hexagonal ZrN (P6_3/mmc) by CHGNet 0.3.0 (machine-learned potential) → lowest ω_opt(Γ) (< 0 if imaginary) 114.8 cm^-1
tetragonal BaTiO3 (P4mm), -3% biaxial strain in the (100) plane by SevenNet-0 (machine-learned potential) → lowest ω_opt(Γ) (< 0 if imaginary) -214.1 cm^-1
hexagonal HfC (P6_3mc) by PBE → lowest ω_opt(Γ) (< 0 if imaginary) 71.11 cm^-1
trigonal Sn5Si7 (P3m1) by SevenNet-l3i5 (machine-learned potential) → lowest ω_opt(Γ) (< 0 if imaginary) 31.88 cm^-1
ThGeO4 (I41/amd), -3% uniaxial strain along [100], other dimensions held by PBEsol → lowest ω_opt(Γ) (< 0 if imaginary) 55.69 cm^-1, mean clamped-ion dielectric constant 4.046, directionally averaged long-wavelength refractive index 2.011 [measured: unstrained ThGeO4 (I41/amd): refractive index 1.954 (at 589 nm, along c, polarizing microscope)]
CuPt-ordered In0.5Ga0.5As (R3m), -1.5% equibiaxial strain in (0001), other strain components zero by PET-OMAD-S (machine-learned potential) → lowest ω_opt(Γ) (< 0 if imaginary) 39.89 cm^-1
ThCr2Si2-type YIr2Si2, at 6 GPa by LDA → lowest ω_opt(Γ) (< 0 if imaginary) 117.4 cm^-1
Mo2SSe2Te (P3m1), -1.6% biaxial strain in the (0001) plane by PBE+D3(BJ) → lowest ω_opt(Γ) (< 0 if imaginary) 32.24 cm^-1
θ-Al2O3 (C2/m) by PBEsol → lowest ω_opt(Γ) (< 0 if imaginary) 185.7 cm^-1, mean clamped-ion dielectric constant 3.191, directionally averaged long-wavelength refractive index 1.786 [measured: Al2O3 (phase not stated): electronic permittivity 3.05; Al2O3 (sapphire, R-3c): refractive index 1.76 (birefringent)]
trigonal Zn2NCl (P3m1), (0001) plane strained biaxially by +1% by PET-MAD-S 1.6+D3(BJ) (machine-learned potential) → lowest ω_opt(Γ) (< 0 if imaginary) 80.00 cm^-1
trigonal Sn6S5Se (P-3m1) by MACE-MPA-0 (machine-learned potential) → lowest ω_opt(Γ) (< 0 if imaginary) -30.73 cm^-1
cubic Al3BN4 (P-43m), +3.6% equibiaxial strain in (001), other strain components zero by PBEsol → lowest ω_opt(Γ) (< 0 if imaginary) 323.6 cm^-1, mean clamped-ion dielectric constant 5.042, directionally averaged long-wavelength refractive index 2.245, birefringence (ne − no) 0.000
wurtzite HgTe (P6_3mc), cell parameters taken from CdTe by MACE-MPA-0 (machine-learned potential) → lowest ω_opt(Γ) (< 0 if imaginary) 23.50 cm^-1
tetragonal PbTiO3 (P4mm), (001) plane strained biaxially by +2% by PBEsol (remark: doubtful) → lowest ω_opt(Γ) (< 0 if imaginary) 25.09 cm^-1
trigonal Mg3CdZn2Te6 (P3m1) by MACE-MPA-0+D3(BJ) (machine-learned potential) → lowest ω_opt(Γ) (< 0 if imaginary) 18.60 cm^-1
CoAl2 (P-3m1) by r2SCAN → lowest ω_opt(Γ) (< 0 if imaginary) 176.5 cm^-1